Q: What does PET-MAD-S 1.6 (machine-learned potential) give for Hf2Ga3 in P-1, No. 2?
A: The atomic volume is 17.9 Å³/atom.
Experimentally, Hf2Ga3 (Fdd2) has a volume of 17.53 Å³/atom (diffraction).

Task: estimate the HSE06 result for ScCuHf2N4 in Cmcm.
Answer: calculated minimum direct band gap 1.353 eV and harmonic mean of the directional hole effective masses 0.866 m_e

Q: What does r2SCAN give for Pd3InSn3Bi in Pmm2 (at 4.5 GPa)?
A: The electronic DOS in a window of about ±0.2 eV centered on the Fermi energy is 0.363 states/eV per atom.

Task: estimate the r2SCAN result for B3AlNP3 in Amm2, No. 38.
Answer: E_f -0.52 eV/atom

Task: estimate the MS2 result for Cs2SrCdSb2 in P-4m2, No. 115.
Answer: harmonic mean of the directional hole effective masses 0.639 m_e

Task: estimate the HSE06+D3 result for CS14 in R-3m, No. 166 (at 0.5 GPa).
Answer: calculated minimum direct band gap 3.674 eV

Task: estimate the HSE06 result for ZrNi2Cd3 in P6/mmm.
Answer: electronic DOS in a window of about ±0.2 eV centered on the Fermi energy 0.522 states/eV per atom

Task: estimate the r2SCAN result for PbHg2SSe2 in Cmc21, No. 36.
Answer: wavenumber of the lowest-lying optical phonon at the Brillouin zone centre (negative if imaginary) 13.75 cm^-1

Task: estimate the PBEsol result for MnFe6Al5 in Cmmm, No. 65 ((001) biaxial strain, ε = -3%) (remark: doubtful).
Answer: magnetic moment per atom 0.34 μB per atom

Task: estimate the B3PW91 result for hexagonal La2O2S in P-3m1 (+1.5% biaxial strain in the (0001) plane).
Answer: calculated minimum direct band gap 5.003 eV

Q: What does PBEsol+DMFT give for YCoIn5 in P4/mmm, No. 123 (+1.6% strain applied along the [001] axis)?
A: The largest paramagnetic-state d-shell local moment at long times is 0.129 μB, the largest equal-time local magnetic moment of any d shell is 1.390 μB and the QP mass enhancement is 1.178.

Q: What does HSE06 give for monoclinic Ag2CO3?
A: The calculated band gap is 2.07 eV.
Measurements on it find a band gap of 2.5 eV (monoclinic).

Task: estimate the PBEsol result for Pb3Sn2ZnS6 in C2/m.
Answer: Voigt–Reuss–Hill shear modulus 19.26 GPa, Hill-averaged Young's modulus 51.04 GPa, νH 0.325, longitudinal wave velocity of the polycrystalline aggregate 3.360 km s⁻¹, transverse elastic wave velocity in the polycrystal 1.710 km s⁻¹ and Debye temperature ΘD from the average sound velocity 199.3 K

Q: What does PBEsol give for SrTi3O7 in P21/m (+2% uniaxial strain along [100])?
A: The atomic volume is 12.2 Å³/atom.

Q: What does HSE06 give for HfTaNb2Ni4Si8 in I4mm, No. 107 (moments aligned ferromagnetically)?
A: The calculated band gap is 0.00 eV.

Q: What does r2SCAN give for Ba2MgAgAl4 in C2/m (-0.8% uniaxial strain along [010])?
A: The electronic DOS in a window of about ±0.2 eV centered on the Fermi energy is 0.586 states/eV per atom, the ΔE vs. the undeformed cell is 0.357 meV atom⁻¹ and the uniaxial stress (tension positive) is -0.559 GPa.